Calculated properties

Compound  Symmetry  System  experiment  Theory  Remark  Calculated bandgap [eV]
Li2BaSe2  P-3m1  -  -  PBEsol+D3(BJ)  -  2.31
Y3SeP2  Immm  -  -  PBEsol+U+SOC  -  0.00
TaWZr2C4  P2/m  on the lattice of TaWV2C4  -  DFT (r2SCAN)  -  0.00
Ti3WAl2  P-3m1  -  -  DFT (LDA)  -  0.00
SnZr4PN2  P-6m2  -  -  hybrid DFT (HSE06)  -  0.00
InScN2  I4_1/amd  -  -  TASK  -  2.30
Mg2ZnS3  P63/mcm  -  -  hybrid DFT (HSE06)  -  3.30
B20 RuGe  P213  -3% uniaxial strain along [001], other dimensions held  unstrained RuGe (B20 cubic, P213): band gap = 0.15 eV (ceramic, electrical resistivity)  r2SCAN0  doubtful  1.21